First-principles data

Compound & Space group & System & Theory & Volume [Å³/atom] & observed \\
\hline
monoclinic sodium monosilicide & C2/c & (001) biaxial strain, ε = +1.6% & SevenNet-l3i5+D3(BJ) (machine-learned potential) & 22.0 & unstrained NaSi (C2/c): volume 24.23 Å³/atom (293 K, diffraction) \\
trigonal YFeTeO$_{6}$ & P$\bar{3}$1c & - & PBE+U & 12.8 & - \\
rhombohedral MnZrO$_{3}$ & R3c & - & SevenNet-0 (machine-learned potential) & 12.7 & - \\
2H-tungsten(IV) selenide & - & (0001) biaxial strain, ε = +2% & LDA & 20.2 & unstrained WSe2 (P63/mmc): volume 20.15 Å³/atom (diffraction) \\
orthorhombic Ag$_{5}$NiSn$_{2}$ & Pmm2 & under uniaxial strain of +1.6% in the [001] direction & PET-OMat-S (machine-learned potential) & 18.4 & - \\
tetragonal WNbGe$_{2}$Si$_{2}$ & P4mm & - & PBE & 15.1 & - \\
β-trigermanium tetranitride & - & - & PBEsol & 12.4 & - \\
α-moly disilicide & I4/mmm & (110) biaxial strain, ε = +0.75% & PBE & 13.7 & unstrained MoSi2 (I4/mmm): volume 13.42 Å³/atom (diffraction) \\
orthorhombic Ga$_{5}$P$_{2}$Bi$_{3}$ & Imm2 & - & PET-OMAD-S (machine-learned potential) & 26.3 & - \\
rock salt stannous sulfide & - & - & LDA & 23.0 & volume 24.39 Å³/atom (diffraction) \\
Li5BiO & F-43m & at 2 GPa & r2SCAN+D4 & 16.2 & - \\
Zn3SeTe2 & P3m1 & - & MS2 & 26.1 & - \\